r²SCAN predicts that CaBiO2I (space group Cmcm, orthorhombic) has a heat of formation of -2.0 eV atom⁻¹. r2SCAN+rVV10 predicts that Sc2NbSb2 (space group P4/nmm, tetragonal) has a density ρ of 6.23 g/cm3, a cohesive energy (E_coh) of 4.99 eV atom⁻¹ and a N(E_F) of 0.664 per eV per atom. r²SCAN gives Hf3Mo2C4 (space group C2/m) a net magnetic moment μ of 0.0 Bohr magnetons per atom. r²SCAN gives interstitial H in MgHf2ZrN4 (space group I4/mmm) a H–host binding energy for a single guest atom of -1.54 eV, an effective volume of one added hydrogen atom of 3.6 Å³ and a change in total cell magnetisation on addition of one hydrogen atom of 0.00 μ_B. r2SCAN+rVV10 gives HfS2 (space group P63/mmc, hexagonal) a heat of formation of -1.6 eV atom⁻¹. RPBE gives the (103) face of NdNiCuSi2 (space group I-4m2, tetragonal) a H adsorption energy (RPBE) of -0.31 eV, a N adsorption energy (RPBE) of -0.45 eV and a RPBE adsorption energy difference E_ads(H) − E_ads(N) of 0.15 eV. In the lab, ZnIn2Se4 (I-4) shows a volume of 26.60 Å³/atom (diffraction). r2SCAN+rVV10 predicts that ZnIn2Se4 (space group I-4) has a volume per atom of 27 Å^3/atom. Our DFT code (LDA) predicts that HfN on nitride planes Al·Al·Al·Al·Al·Al·Al·Al·Al·Al·Al·Ga·Ga·Ga on GaN at −1% strain, In in channel plane 2 (remark: planes in order from the GaN) has a 2DEG density of 39.5 10¹²/cm², a minimum nitride-plane buckling Δz_min of 0.55 Å and a depth of the two-dimensional electron gas of 3.37 Å. Our DFT code (r2SCAN) gives anion-initiated GaP on silicon strained by +1% (remark: positive if it keeps its carrier in the second material) a valence band offset (VBO) of 0.101 eV and a conduction band offset (CBO) of 0.984 eV. VASP (RPBE) predicts that the Pt3Sn overlayer on Ru(0001) (170 °C, 200 Pa) has a minimum site-exchange energy with the second layer of 1.06 eV, an E_a(OH + H) of 0.75 eV and a log10 of the cleaning time in s of 2.88. GGA-PBEsol predicts that PrNiGe (space group P4/nmm) has a density ρ of 7.69 g/cm3 and a N(E_F) of 0.99 per eV per atom. r²SCAN predicts that Th3P4-type La3S4 has a theoretical bandgap of 0.0 eV. r²SCAN gives LiAlO2 (space group Fd-3m, cubic) a net magnetic moment μ of 0.0 Bohr magnetons per atom. r2SCAN+rVV10 predicts that cubic perovskite CsCaF3 (space group Pm-3m) (no spin) has a volume per atom of 18 Å^3/atom. RPBE predicts that the (20-1) face of Mg2Cu2ZnGe (space group C2/m, monoclinic) (remark: relaxed again to a volume 8% larger than its try's) has a H adsorption energy (RPBE) of 0.19 eV, a *CH3 adsorption energy ΔE from RPBE of 0.98 eV and a RPBE adsorption energy of H relative to that of CH3 of -0.79 eV. GGA-PBE predicts that LaZrSb (space group P4/nmm, tetragonal) has a volume per atom of 28 Å^3/atom. r²SCAN gives BaCuP (space group P63/mmc, hexagonal) a heat of formation of -0.9 eV atom⁻¹. r²SCAN predicts that TlBiCl6 (space group C2/m) has an ε_∞ (r2SCAN) of 4.74. r²SCAN gives RbTlTa2O6 (space group Imma, orthorhombic) a net magnetic moment μ of 0.0 Bohr magnetons per atom. r2SCAN+rVV10 gives LiSrF3 (space group Pm-3m) a decomposition energy ΔE_d (compound minus competing phases) of 28 meV atom⁻¹. GGA-PBE predicts that the (103) face of SrAg2Ge2 (space group I4/mmm, tetragonal) has an E_surf of 0.7 J m-2. r²SCAN predicts that Cs2ZnH4 (space group Pnma) has a net magnetic moment μ of 0.0 Bohr magnetons per atom. GGA-PBE gives the (100) surface of YPt2 (space group Fd-3m) (another cut) an E_surf of 1.6 J m-2. r²SCAN gives K3MoO4(OH) (space group Cc, monoclinic) a volume per atom of 17 Å^3/atom. r2SCAN+rVV10 predicts that ZnBe3Te4 (space group P3m1, trigonal) has a volume per atom of 24 Å^3/atom. HSE (25% exact exchange in Si, 33% in Ge) gives aluminum-doped Si–10% Ge alloy grown at 900 °C with a dopant concentration of 10^19.9 cm⁻³ an acceptor ionisation energy of 0.0379 eV. GGA-PBE gives LaCu2 (space group P6/mmm, hexagonal) a density ρ of 7.02 g/cm3, a decomposition energy ΔE_d (compound minus competing phases) of -51 meV atom⁻¹, a cohesive energy (E_coh) of 3.98 eV atom⁻¹ and a N(E_F) of 0.63 per eV per atom. Our DFT code (r2SCAN) predicts that CuGaSe2 doped to 10^19 cm⁻³ with magnesium and prepared at a growth temperature of 400 °C, a copper share of 1 and an anion share of 1 has an acceptor ionisation energy of 0.0408 eV and a log10(compensating charge concentration [cm^-3]) of 17.38. r2SCAN+rVV10 predicts that PbZnF6 (space group R-3) has a net magnetic moment μ of 0.0 Bohr magnetons per atom. vdW-DF3-opt2 predicts that BiBrCl6 (space group C2, monoclinic) has a density ρ of 3.37 g/cm3 and a decomposition energy ΔE_d (compound minus competing phases) of 106 meV atom⁻¹. In experiments on SrCrO4 (P21/c), the volume is 14.26 Å³/atom (diffraction). r2SCAN+rVV10 predicts that SrCrO4 (space group P21/m) has a volume per atom of 14 Å^3/atom. r²SCAN predicts that the (01-15) face of CsLa2H2S2 (space group P-3m1, trigonal) has a vacuum work function of 2.2 eV.